Calculated properties

crystal & space group & system & observed & theory & V/N [A^3/atom] \\
\hline
SrCu$_4$As$_2$ & R$\bar{3}$m, no. 166 & - & volume 17.08 Å³/atom (diffraction) & r²SCAN & 17 \\
Si$_2$Se & Pmmn, no. 59 & - & - & r²SCAN & 23 \\
La$_3$Pd$_5$Si & Imma, no. 74 & - & - & r²SCAN & 21 \\
TiW & Fd$\bar{3}$m, no. 227 & - & - & r²SCAN & 16 \\
orthorhombic SrHgSiSe4 & #40 & - & - & r2SCAN+rVV10 & 27 \\
Hf$_{24}$SnSi$_7$O$_{64}$ & P$\bar{4}$2m, no. 111 & - & - & r²SCAN & 11 \\
KFeC6O6N3·4H2O & P2/c & - & volume 10.66 Å³/atom (110 K, diffraction) & r2SCAN+rVV10 & 10 \\
BaBiAs$_2$ & C2/m, no. 12 & - & - & r2SCANh & 31 \\
IrB2 & C2/m & - & - & r²SCAN & 9 \\
Chevrel-phase Mo$_3$S$_4$ & - & - & volume 18.99 Å³/atom (diffraction) & r2SCAN+rVV10 & 19 \\
Hf4ON & P21/c & - & - & r2SCAN+rVV10 & 15 \\
La$_2$Al$_3$Si & Pmm2, no. 25 & - & - & r²SCAN & 24 \\
perovskite PbRuO3 & Pnma & - & - & r²SCAN & 12 \\
potassium calcium fluoride fluoroperovskite & Pm$\bar{3}$m, no. 221 & - & - & r²SCAN & 17 \\
Pb$_2$SiSe$_4$ & P2$_1$/c, no. 14 & - & volume 27.97 Å³/atom (diffraction) & r2SCAN+rVV10 & 28 \\
W$_5$N$_6$ & P6$_3$/mcm, no. 193 & - & - & r2SCAN+rVV10 & 10 \\
SrW$_{31}$ & Fm$\bar{3}$m, no. 225 & - & - & r²SCAN & 16 \\
Rb$_2$Sn$_2$O$_3$ & R$\bar{3}$m, no. 166 & - & volume 23.07 Å³/atom (diffraction) & r2SCAN+rVV10 & 23 \\
SrLaCu4 & Immm & - & - & r²SCAN & 21 \\
CaMg$_4$Zn$_2$ & I4/mmm, no. 139 & - & - & r²SCAN & 21 \\
Cd$_{15}$ZnO$_{16}$ & Im$\bar{3}$m, no. 229 & - & - & HSE & 13 \\
CsLaZnTe3 & Cmcm & - & volume 37.97 Å³/atom (153 K, diffraction) & r²SCAN & 40 \\
MgGeTeO$_6$ & P312, no. 149 & - & - & r2SCAN+rVV10 & 11 \\
silicon monoselenide (SiSe) & Pnma, no. 62 & no spin & - & r2SCAN+rVV10 & 22 \\